Computed values

Q: What does PBEsol give for monoclinic GeSiN2O [Cc, no. 9] (+1.5% isotropic strain within the (010) plane)?
A: The ⟨σ∥⟩ (tension positive) is 4.000 GPa.

Task: estimate the HSE06 result for a 2D sheet of indium oxychloride.
Answer: theoretical band gap Eg 4.26 eV

Task: estimate the r²SCAN0 result for anatase titanium dioxide [I41/amd, no. 141] (+3% (001) biaxial strain, out-of-plane dimension fixed).
Answer: theoretical min. direct gap 4.837 eV
Experimentally, unstrained TiO2 (anatase, I41/amd) has a smallest direct gap of 3.5 eV.

Q: What does MACE-MPA-0 (machine-learned potential) give for filled skutterudite CaOs4Sb12 [Im-3]?
A: The ΔEf is -0.12 eV per atom.

Task: estimate the PBE result for KH2PO3S [Cm] (+1% biaxial strain in the (100) plane).
Answer: atomic volume 15.4 A^3/atom
As measured, unstrained KH2PO3S (Cm) has a volume of 14.40 Å³/atom (293 K, diffraction).

Q: What does PBEsol give for rhombohedral Au4InBi [R3, no. 146] (lattice fixed to that of Au4InSn)?
A: The theoretical band gap Eg is 0.00 eV.

Q: What does PBE give for cubic perovskite PbSnO3 [Pm-3m]?
A: The atomic volume is 14.4 A^3/atom.
Measurements on PbSnO3 (Fd-3m) find a volume of 15.39 Å³/atom (diffraction).

Q: What does r²SCAN+rVV10 give for monoclinic VHfSSe3 [Pm, no. 6]?
A: The electronic density of states near the Fermi level (within about 0.2 eV) is 0.330 states/eV per atom, the spin polarization ratio near the Fermi energy is 65.19 % and the maximum site-projected spin moment is 1.408 Bohr magnetons.

Q: What does PBEsol give for tetragonal lead titanate [P4mm, no. 99] (+0.75% isotropic strain within the (100) plane)?
A: The cell parameter along the c axis is 4.241 angstrom, the density is 7.889 g/cc, the average nearest-neighbor distance ⟨dNN⟩ is 1.994 angstrom, the d_min(Ti–first shell) is 1.768 angstrom and the d_max from Ti to its first coordination shell is 1.985 angstrom.
When unstrained PbTiO3 (P4mm) is measured, the density is 7.9 g/cm³ (single crystal). When unstrained PbTiO3 (tetragonal, P4mm) is measured, a = 3.904, c = 4.151 Å.

Task: estimate the GFN1-xTB (tight binding) result for trigonal GaIn5N6 [P3m1, no. 156].
Answer: atomic volume 16.6 A^3/atom

Task: estimate the PBEsol result for trigonal AlBNP [P3m1, no. 156].
Answer: theoretical min. direct gap 1.255 eV

Q: What does PET-OMat-S (machine-learned potential) give for monoclinic CoNi3Ge2Si2 [Pm, no. 6] (+2.25% (001) biaxial strain, out-of-plane dimension fixed)?
A: The strain-induced change in total energy is 13.72 meV per atom and the ⟨σ∥⟩ (tension positive) is 7.195 GPa.